Simulation summary

| compound | space group | system | functional | volume [Å³/atom] | measured |
|---|---|---|---|---|---|
| La2Fe2O3S2 | #139 | -1.2% uniaxial deformation along [110] | DFT (r2SCAN) | 16.1 | - |
| Hf2Sn3S2Se8 | #156 | biaxially strained by +4.5% in the (0001) plane | r2SCAN+D3(BJ) | 26.6 | - |
| NbVO5 | P4/nmm | - | PET-OMAD-S (machine-learned potential) | 13.4 | - |
| ordered Cu2ZnSi0.5Ge0.5O2Te2 | #38 | - | DFT (PBEsol) | 17.5 | - |
| Ga2S3 | #109 | - | hybrid DFT (HSE06) | 24.7 | Ga2S3 (Cc): volume 21.34 Å³/atom (294 K, diffraction) |
| Ba2ZrSTe2Se | #71 | - | DFT (PBEsol) | 31.6 | - |
| Cu7Ge | Fm-3m | - | DFT (PBEsol) | 11.8 | - |
| WC | #194 | - | MACE-MPA-0 (machine-learned potential) | 10.3 | WC (P-6m2): volume 10.38 Å³/atom (300 K, diffraction) |
| Ba2ScSnO6 | #123 | P4/mmm atomic arrangement with 33% mixed pairs | PET-OMat-S (machine-learned potential) | 14.9 | - |
| NiAs-type ScTe | P63/mmc | -1.5% biaxial strain in the (10-10) plane | DFT-LDA | 23.6 | - |
| Sc4PdNi3 | #166 | - | DFT (PBEsol) | 15.8 | - |
| YTaO4 | #36 | +1.5% uniaxial deformation along [001] | PET-MAD-S 1.6+D3(BJ) (machine-learned potential) | 12.9 | unstrained YTaO4 (P2/c): volume 12.21 Å³/atom (diffraction) |